First-principles data

r2SCAN run on MoReSe4, ultrathin sheet finished: density of states within about 0.2 eV of the Fermi level = 0.405 states/eV per atom
PBE+U run on Mg2MnO8V2 (C2/c, #15) finished: largest spin moment on one atom = 4.550 μB
PBE run on HfSe6VZr, ultrathin sheet finished: net magnetic moment = 0.2 μB/atom
r2SCAN run on AgCu3O2 (Cmce), +2% biaxial strain in the (001) plane, other dimensions held finished: hole mass (harmonic mean over directions) = 0.607 m_e, mean in-plane stress, positive in tension = 3.445 GPa
PBE run on O2Si (Fd-3m, #227), uniaxially strained by +1.2% along [001] finished: volume = 17 Å³/atom; vs lab value: unstrained O2Si (Fd-3m): volume = 15.04 Å³/atom (diffraction)
PBE run on O8Ti3Zr (P1, #1), -0.5% (001) biaxial strain (remark: doubtful) finished: hole mass (harmonic mean over directions) = 2.857 m_e
PBEsol run on RbBr (Pm-3m), +6.75% shear strain between [001] and [110] finished: calculated smallest direct gap = 4.166 eV; vs lab value: unstrained RbBr (NaCl structure, Fm-3m): band gap = 7.2 eV
GLLB-SC run on HfO4Ti (P2_1/m, #11), 3 GPa (remark: doubtful) finished: mean electron effective mass = 3.72 m_e
PBE+D3(BJ) run on HfCl3 (P63/mcm) (remark: doubtful) finished: density of states within about 0.2 eV of the Fermi level = 0.368 states/eV per atom
PBE run on wurtzite GaN finished: static dielectric constant = 11; vs lab value: static permittivity = 9 (hexagonal, 298 K)
PBE+U run on As5Ca2Eu2Li5 (Cmcm, #63) finished: net magnetic moment = 1.0 μB/atom
PBE run on In3O6Sc (R3, #146) (remark: doubtful) finished: hole mass (harmonic mean over directions) = 2.027 m_e
PBEsol run on Co3Ir (Pmm2, #25) (remark: doubtful) finished: density of states within about 0.2 eV of the Fermi level = 1.049 states/eV per atom, spin polarisation near the Fermi level = -17.05 %
PBE run on Li2O3Si (Cmc2_1, #36), -0.8% (100) biaxial strain finished: mean electron effective mass = 0.57 m_e
HSE06+D3(BJ)-ATM run on AlB3P4 (Imm2) finished: calculated band gap = 1.1 eV
PBE run on Ba3CaOP2 (P4/mmm, #123) finished: density = 3.656 g/cm³, mean distance to the nearest neighbour = 2.724 Å, lattice constant a = 4.534 Å, lattice constant c = 11.71 Å, mean distance from the Ca site to its 2 nearest neighbours = 2.691 Å